Simulation summary

Crystal	Symmetry	System	Functional	Result	lab value
antifluorite Li2Se	-	at 1.5 GPa	r2SCAN+D4	electron effective mass 0.36 electron masses	-
hexagonal ordered Si0.5Sn0.5	P-6m2	-1.6% (0001) biaxial strain	PBE+D3(BJ)	calculated smallest direct gap 0.434 eV	-
zinc-blende GaP	F-43m	+0.75% biaxial strain in the (001) plane	rSCAN	volume 20.7 Å³ per atom	unstrained GaP (F-43m): volume = 20.24 Å³/atom (diffraction)
orthorhombic ordered Sn0.5Si0.5O2	Cmmm	-	r²SCAN	volume 9.9 Å³ per atom	-
wurtzite MgTe	-	-	revPBE+D3(BJ)	volume 32.3 Å³ per atom	volume = 32.42 Å³/atom (diffraction)
B32 LiZn	-	+5.4% shear deformation between [001] and [110]	optB88-vdW	density of states within about 0.2 eV of the Fermi level 0.309 states/eV per atom; mean Fermi velocity 9.960 10⁵ m/s; Drude plasma energy (mean over directions) 7.875 eV; resistivity times mean free path, ρλ (mean over directions) 8.468 10⁻¹⁶ Ω m²; energy relative to the unstrained cell 7.698 meV/atom; shear stress 3.162 GPa	-
trigonal TiSi2C3	P3m1	-1.5% (0001) biaxial strain	HSE	calculated smallest direct gap 2.027 eV	-
cubic ordered Al0.25In0.75N	P-43m	-	GGA-PBEsol	electron effective mass 0.08 electron masses	-
monoclinic ordered Sr0.5Ca0.5Mg2Sb2	C2/m	-	revTPSS	volume 29.4 Å³ per atom	-
α-Pt2Si	-	+1% (001) biaxial strain	GGA-PBE	calculated band gap 0.00 eV	-
cubic SrCl2	-	-	PBE0@PBE	calculated band gap 7.46 eV	band gap = 7.5 eV (Cl K and L2)
orthorhombic SrGa4	Fmmm	-	PET-OMAD-S (machine-learned potential)	elastic constant C44 13.17 GPa; Poisson's ratio (Hill average) 0.364; longitudinal speed of sound in a polycrystal 3.495 km/s; transverse speed of sound in a polycrystal 1.614 km/s; elastic Debye temperature 197.7 K	-
L21 ScNi2Ga	-	-	PET-OMAD-S (machine-learned potential)	longitudinal speed of sound in a polycrystal 5.197 km/s; transverse speed of sound in a polycrystal 2.452 km/s; elastic Debye temperature 347.3 K	-
trigonal In2ScN3	P-3m1	-	GGA-PBEsol	calculated smallest direct gap 1.216 eV	-
rhombohedral InBP2	R3m	-	GGA-PBE	density of states within about 0.2 eV of the Fermi level 0.056 states/eV per atom; shear modulus (Hill average) 42.47 GPa; Young's modulus (Hill average) 108.1 GPa; elastic constant C11 112.5 GPa; elastic constant C12 49.42 GPa; elastic constant C13 47.76 GPa	-
zinc-blende InP	F-43m	uniaxial [111] strain of +2%, laterally clamped	GFN1-xTB (tight binding)	energy relative to the unstrained cell 3.669 meV/atom; uniaxial stress, positive in tension 2.188 GPa	-
trigonal YGaN2	P3m1	-	GGA-PBEsol	elastic constant C33 180.8 GPa; elastic constant C44 29.79 GPa; Poisson's ratio (Hill average) 0.368; longitudinal speed of sound in a polycrystal 5.798 km/s; transverse speed of sound in a polycrystal 2.649 km/s; elastic Debye temperature 363.6 K	-
rhombohedral RuAl	R-3m	-	PET-OMAD-S (machine-learned potential)	longitudinal speed of sound in a polycrystal 6.453 km/s; transverse speed of sound in a polycrystal 3.499 km/s; elastic Debye temperature 492.4 K	-
Sc2ZnCd	Fm-3m	-	PET-OMAD-S (machine-learned potential)	transverse speed of sound in a polycrystal 2.430 km/s; elastic Debye temperature 299.3 K	-
D022 TiAl3	I4/mmm	-	GGA-PBEsol	resistivity times mean free path, ρλ (in the basal plane) 13.98 10⁻¹⁶ Ω m²; resistivity times mean free path, ρλ (along c) 14.89 10⁻¹⁶ Ω m²	-
fcc ScH2	-	-	r²SCAN	volume 9.0 Å³ per atom	volume = 9.12 Å³/atom (diffraction)
TaMo3	Cmmm	-	GGA-PBEsol	density 12.28 g/cm³; mean distance to the nearest neighbour 2.702 Å; lattice constant a 3.161 Å; lattice constant b 4.508 Å; lattice constant c 8.898 Å; mean distance from the Ta site to its 8 nearest neighbours 2.763 Å	-
hexagonal Na	P6_3/mmc	-	GGA-PBE	volume 36.9 Å³ per atom	volume = 37.81 Å³/atom (5 K, diffraction)
tetragonal B2NP	P-4m2	uniaxial strain ε = +3% along [001]	GGA-PBEsol	bulk modulus 215 GPa	-
half-Heusler YNiSb	-	uniaxial strain ε = +3% along [001]	PET-OMat-S (machine-learned potential)	mean lattice thermal conductivity at 300 K 6.771 W/(m K); lattice thermal conductivity across the c axis at 300 K 7.221 W/(m K); lattice thermal conductivity along the c axis at 300 K 5.872 W/(m K); mean lattice thermal conductivity at 300 K with a single isotope of each element 6.926 W/(m K)	unstrained YNiSb (F-43m): thermal conductivity = 2.3 W/(m K) (300 K, lattice part)
B1 MgO	-	-3.6% (111) biaxial strain	GGA-PBEsol	volume 8.8 Å³ per atom	unstrained MgO (Fm-3m): volume = 9.33 Å³/atom (298 K, diffraction)
NiAs-type PtBi	P6_3/mmc	-	LDA	volume 22.4 Å³ per atom	volume = 22.13 Å³/atom (diffraction)
padmaite (PdBiSe)	-	-	LDA	density of states within about 0.4 eV of the Fermi level 0.402 states/eV per atom	-
fluorite CdF2	Fm-3m	on the lattice of HgF2	optB88-vdW	shear modulus (Hill average) 24.10 GPa; Young's modulus (Hill average) 64.96 GPa; elastic constant C11 138.2 GPa; elastic constant C12 37.78 GPa; elastic constant C44 14.01 GPa	unstrained CdF2 (Fm-3m): shear modulus = 33 GPa, C11 = 182.7 GPa; unstrained CdF2 (cubic, Fm-3m): C12 = 67 GPa; unstrained CdF2 (fluorite, Fm-3m): C44 = 22 GPa (single crystal, 295 K)
tetragonal MoH2	I4/mmm	constrained to the TiH2 lattice	GGA-PBEsol	resistivity times mean free path, ρλ (mean over directions) 5.614 10⁻¹⁶ Ω m²; resistivity times mean free path, ρλ (in the basal plane) 5.291 10⁻¹⁶ Ω m²; resistivity times mean free path, ρλ (along c) 6.395 10⁻¹⁶ Ω m²; Poisson's ratio (Hill average) 0.323; longitudinal speed of sound in a polycrystal 6.648 km/s; transverse speed of sound in a polycrystal 3.402 km/s	-
w-BN	P63mc	-	non-SCC DFTB (tight binding)	calculated smallest direct gap 8.847 eV	BN (hexagonal layered, P63/mmc): smallest direct gap = 6.36 eV (film, 300 K, photocurrent excitation spectroscopy)
KBiS2	R-3m	-	PBEsol on HSE06 bands+SOC	electron mobility at 300 K (mean over directions) 68.63 cm²/(V s); electron mobility at 300 K (in the basal plane) 92.61 cm²/(V s); electron mobility at 300 K (along c) 20.68 cm²/(V s)	-